{"compound": "Mn2SiO4", "space_group": "Fd-3m", "method": "r2SCAN", "volume [Å³ per atom]": 10, "observed": "Mn2SiO4 (Pnma): volume 11.61 Å³/atom (diffraction)"}
{"compound": "GdThTl", "space_group": "P63/mmc", "method": "PBE", "volume [Å³ per atom]": 30}
{"compound": "TiCo2Zn", "space_group": "Fm-3m", "method": "PBE", "density [g/cm³]": 7.86, "energy above competing phases [meV/atom]": -91, "cohesive energy [eV/atom]": 4.46, "states at Fermi level [per eV per atom]": 0.18}
{"compound": "BaIr2Zn2B", "space_group": "P4/mmm", "method": "r2SCAN", "calculated band gap [eV]": 0.0}
{"compound": "BaAl2Te4", "space_group": "P4/nbm", "method": "PBE", "net moment [μB per atom]": 0.0}
{"compound": "AgMnCrO5", "space_group": "C2/c", "method": "r²SCAN+rVV10", "volume [Å³ per atom]": 12}
{"compound": "Ca4Mn2RuO9", "space_group": "R3", "method": "r²SCAN+U", "volume [Å³ per atom]": 12}
{"compound": "EuNi5H3", "space_group": "P6mm", "method": "r2SCAN", "shear modulus [GPa]": 43, "Young's modulus [GPa]": 115}
{"compound": "CsAuAs2", "space_group": "C2/m", "method": "HSE06", "calculated band gap [eV]": 0.5}
{"compound": "Mg2OsIr3", "space_group": "P63/mmc", "system": "NSP calculation", "method": "r2SCAN", "energy of formation [eV per atom]": -0.2}
{"compound": "CsCdSbSe3", "space_group": "Ama2", "method": "r2SCAN", "energy of formation [eV per atom]": -0.8}
{"compound": "SnI2", "space_group": "P-3m1", "method": "HSE06", "calculated least direct gap [eV]": 2.33, "observed": "SnI2 (layered 2H-PbI2 type (1T) monolayer, P-3m1): band gap 2.9 eV (monolayer, film, scanning tunnelling spectroscopy)"}
{"compound": "ZrNi3Au2", "space_group": "R3m", "method": "r2SCAN", "volume [Å³ per atom]": 14}
{"compound": "As4OS3·H2O", "space_group": "P1", "method": "r2SCAN", "electronic permittivity by r2SCAN": 4.84}
{"compound": "V2MoO6F4", "space_group": "P21", "method": "r²SCAN+rVV10", "calculated band gap [eV]": 2.0}
{"compound": "La2IrSi", "space_group": "P-3m1", "method": "PBE", "net moment [μB per atom]": 0.0}